DFT results

When CuRu5MoW (Amm2) (cell parameters taken from WMoRu5Ag) is calculated with DFT-PBEsol, the D(E) averaged from about 0.2 eV below to about 0.2 eV above E_F is 0.835 states/eV per atom.
We ran DFT-PBEsol on AlIn4PSb4 (R3m) and found that its ΔE_f is -0.1 eV atom⁻¹.
We ran DFT (r2SCAN) on CuAuSc (Cmcm) (cell parameters taken from ScNiCu) and found that its mean nearest-neighbour distance is 2.543 Å and its average distance from the Au site to its 11 nearest neighbors is 2.683 Å.
We ran mBEEF on CuCo3 (P4/mmm) and found that its D(E) averaged from about 0.2 eV below to about 0.2 eV above E_F is 0.734 states/eV per atom, its avg. Fermi velocity v_F is 3.635 10⁵ m/s, its DOS spin polarization near E_F is -62.17 % and its highest spin magnetic moment among all atomic sites is 1.841 μB.
When Ga2In5Sb5As2 (R3m) (at a pressure of 3 GPa) is calculated with HISS+SOC (remark: doubtful: so small a gap may close between the k-points), the calculated bandgap is 0.1 eV.
We ran DFT (LDA) on Cu2Zr2GeSiSb2 (P-4m2) (remark: doubtful: it includes the strain energy of another functional's geometry) and found that its ΔE_f is -0.4 eV atom⁻¹.
We ran HISS on CdAuNiSr (R3m) and found that its calculated bandgap is 0.0 eV.
We ran PBEsol on HSE06 bands+SOC on LiHfIrGe (F-43m) and found that its directionally averaged electron mobility at room temperature is 68.62 cm2/V·s.
We ran DFT (r2SCAN) on Al2CuTi3 (P2/m) and found that its calculated bandgap is 0.0 eV.
When VSi3C4 (Cm) is calculated with MACE-MPA-0 (machine-learned potential), the cell volume per atom is 11 Å3/atom.
When CaHfPt2Sn (I-4m2) is calculated with r2SCAN+SOC, the D(E) averaged from about 0.2 eV below to about 0.2 eV above E_F is 0.588 states/eV per atom.
When Cd3ZnSe4 (I-42m) is calculated with rVV10, the calculated direct band gap is 0.411 eV.
We ran PBE0+SOC on Al3B2N5 (R3m) and found that its calculated bandgap is 5.0 eV.
We ran DFT (r2SCAN) on Sc6SiGeC2 (Fm-3m) (+1.6% biaxial strain in the (001) plane, other dimensions held) (remark: without LO-TO splitting) and found that its maximum zone-center phonon frequency (no LO-TO splitting) is 593 cm⁻¹.
We ran SOGGA on RbNaHgF6 (P312) and found that its D(E) averaged from about 0.2 eV below to about 0.2 eV above E_F is 1.220 states/eV per atom.
As measured, Nb (Im-3m) has a volume of 18.07 Å³/atom (diffraction). We ran PET-OMat-S (machine-learned potential) on columbium (Nb) (Cccm) and found that its cell volume per atom is 19 Å3/atom.